Calculated properties

[PET-MAD-S 1.6 (machine-learned potential)] Sc3S4 in Cmmm: V/N = 20.1 Å³ per atom
[DFT-LDA] trigonal GaSF in #156, at 1 GPa: V/N = 17.7 Å³ per atom
[GGA-PBEsol] hexagonal Ca3Au2AgTl3 intermetallic in #189: V/N = 23.8 Å³ per atom
[r²SCAN] rhombohedral ordered ZnS0.6Se0.4 in #160: V/N = 20.8 Å³ per atom
[TM] tetragonal Ni6SiSb in #123: V/N = 11.4 Å³ per atom
[r²SCAN] Co2NiGa in P4/mmm: V/N = 11.4 Å³ per atom
[EAM (force field)] orthorhombic TiAg6Al intermetallic in #25: V/N = 17.2 Å³ per atom
[r²SCAN] monoclinic Ir3Rh3Pt2Al8 intermetallic in #12: V/N = 13.6 Å³ per atom
[GGA-PBEsol] monoclinic nickel germanide (Ni5Ge) in #12: V/N = 10.7 Å³ per atom
[r²SCAN+SOC] orthorhombic ordered ScSe0.2S0.8 in #71: V/N = 18.2 Å³ per atom
[PET-OMat-S (machine-learned potential)] orthorhombic Mn3Al5 intermetallic in #65, +0.75% (001) biaxial strain: V/N = 13.9 Å³ per atom
[r²SCAN] tetragonal cobalt monoboride in #141: V/N = 7.6 Å³ per atom [measured: CoB (Pnma): volume 7.86 Å³/atom (diffraction)]
[MACE-MPA-0 (machine-learned potential)] Fe3Zn in Fm-3m: V/N = 12.3 Å³ per atom
[rVV10] monoclinic TaNb5C3Se6 in #8: V/N = 17.9 Å³ per atom
[HSE] rhombohedral Cd3Be2Se4Te in #160: V/N = 25.2 Å³ per atom
[PET-OMAD-S (machine-learned potential)] La3Rh4Ge4 in Immm, +3% biaxial strain in the (001) plane: V/N = 20.3 Å³ per atom
[r²SCAN] tetragonal strontium barium antimonide (SrBaSb) in #139: V/N = 39.8 Å³ per atom
[r²SCAN] Sr4AuZn3 in Pmm2: V/N = 30.8 Å³ per atom
[rev-vdW-DF2] monoclinic C4H8N2S2 in #15: V/N = 9.4 Å³ per atom [measured: volume 9.57 Å³/atom (273 K, diffraction)]
[GGA-PBEsol] orthorhombic Zn2SnSSe2 in #44: V/N = 20.1 Å³ per atom
[GGA-PBEsol] orthorhombic cesium copper zirconium telluride (Cs2Cu2ZrTe4) in #21: V/N = 32.2 Å³ per atom
[PET-OMat-S (machine-learned potential)] monoclinic RuAgCu2 intermetallic in #10, +3.6% (001) biaxial strain: V/N = 14.6 Å³ per atom
[SG4] hexagonal BaRh3Ni2 intermetallic in #191: V/N = 16.3 Å³ per atom
[r²SCAN+D3(BJ)] Nb2WMoSe8 in Pmm2, +0.75% uniaxial strain along [100]: V/N = 21.4 Å³ per atom